## AsSb3Se3Te3 (space group #8)
PBE+D3(BJ) results
remark: doubtful: the gap is so narrow that the bands may be inverted
conduction-band effective mass: 0.16 mₑ

## NaLiNb2O6 (space group #146), biaxially strained by +2.4% in the (0001) plane
DFT (PBEsol) results
remark: doubtful
hole effective mass m_h* harmonically averaged over directions: 3.504 mₑ

## ScAl2N3 (space group #156)
PET-OMat-S (machine-learned potential) results
softest optical mode frequency at q = 0 (negative if unstable): 134.4 cm^-1

## CsRbGa2BrCl5 (space group Imm2)
DFT-LDA results
V/N: 26.5 Å^3/atom

## GeSi4C7 (space group P-6), +2.25% shear strain between [11-20] and [1-100]
PBE+D3(BJ) results
average nearest-neighbor distance ⟨d_NN⟩: 1.671 Å
shortest Ge–X distance (X in the first shell): 1.935 Å
maximum distance from Ge to its first-shell neighbors: 1.959 Å

## NaCl-type tin antimonide, +1% strain applied along the [001] axis
r2SCAN meta-GGA results
V/N: 29.1 Å^3/atom
expt.: unstrained SnSb (Fm-3m): volume 28.79 Å³/atom (diffraction)

## Sn3Si7C2 (space group #156), under 4 GPa pressure
DFT (PBEsol) results
volumetric strain: -4.838 %

## cadmium sulphide (CdS) (space group #194)
DFT (PBEsol) results
calculated band gap: 0.63 eV
expt.: CdS (wurtzite, P63mc): band gap 2.5 eV (bulk)

## lithium iodate (LiIO3) (space group #173), +1% strain applied along the [0001] axis
DFT (PBEsol) results
⟨ε_⊥⟩: -0.094 %

## CsRbSnF6 (space group P3m1)
DFT-LDA results
conduction-band effective mass: 0.66 mₑ

## MnFePd2 (space group P4/mmm)
DFT (PBE) results
remark: not the ground state
DOS within ~0.2 eV of E_F: 1.071 states/eV per atom
mean carrier speed at the Fermi energy: 3.024 10⁵ m/s
maximum local spin moment: 3.753 Bohr magnetons

## carbon (C), two-dimensional structure
AM05 results
remark: doubtful
WF: 4.45 eV